Computed values

SnS<sub>2</sub>, two-dimensional crystal
functional: PBEsol
electron affinity: 5.23 eV

MoPAs (space group Cmc21), (110) surface, 12.4 Å film
functional: PBEsol
density of states within about 0.2 eV of the Fermi level: 0.513 states/eV per atom

zinc-blende TiC, (110) facet, 10.0 Å thick film
functional: LDA
calculated smallest direct gap: 0.425 eV

ZrRuV (space group P-62m, no. 189)
functional: PET-MAD-S 1.6 (machine-learned potential)
volume: 16.8 Å³ per atom

body-centered tetragonal In
functional: MACE-MPA-0 (machine-learned potential)
remark: doubtful
volume: 27.2 Å³ per atom
lab value: volume = 26.14 Å³/atom (diffraction)

Ag2CuSn (space group P21/m)
functional: PET-MAD-S 1.6 (machine-learned potential)
volume: 17.3 Å³ per atom

CaPd2Ge2 (space group I4/mmm), (100) surface, 4.4 Å film
functional: LDA
density of states within about 0.2 eV of the Fermi level: 0.739 states/eV per atom

Ni2Ge3 (space group P-3m1)
functional: PBE
density of states within about 0.2 eV of the Fermi level: 0.547 states/eV per atom
elastic constant C11: 136.9 GPa
elastic constant C12: 112.2 GPa
elastic constant C13: 103.4 GPa
elastic constant C33: 105.7 GPa
elastic constant C44: 13.75 GPa

fcc Mg, (001) facet, 6.8 Å thick film
functional: PBEsol
remark: doubtful: it includes the strain energy of another functional's geometry
surface energy: 0.77 J/m²
lab value: Mg (P63/mmc): mean surface energy = 0.79 J/m²

anhydrite (CaSO<sub>4</sub>) (space group Cmcm, no. 63), (001) facet, 14.0 Å thick film
functional: PBEsol
surface energy: 0.36 J/m²

Sc<sub>2</sub>SeTe<sub>2</sub> (space group P-6m2, no. 187)
functional: PET-OMat-S (machine-learned potential)
remark: without LO-TO splitting
highest zone-center phonon: 296 cm⁻¹

InAl<sub>2</sub>P<sub>2</sub>As (space group P3m1, no. 156), (11-20) facet, 6.0 Å thick film
functional: HSE06@PBE
calculated smallest direct gap: 1.252 eV

Nb<sub>2</sub>N<sub>3</sub> (space group P-3m1, no. 164), (10-10) facet, 7.8 Å thick film
functional: PBEsol
work function: 3.71 eV

AlCu (space group R-3m), neutral Al vacancy, 32-atom cell, Cu-rich
functional: r2SCAN
remark: doubtful: it includes the strain energy of another functional's geometry
formation energy: 1.14 eV

Sr<sub>3</sub>CdIn<sub>2</sub>Al<sub>6</sub>Sb<sub>3</sub> (space group P31m, no. 157)
functional: PET-OMAD-S (machine-learned potential)
formation energy: -0.18 eV per atom

Al<sub>4</sub>GeO<sub>8</sub> (space group C2/m, no. 12), neutral O vacancy (VO) (next to 2 Al and 1 Ge), 26-atom supercell, elemental reference states
functional: r2SCAN
remark: doubtful
formation energy: 6.00 eV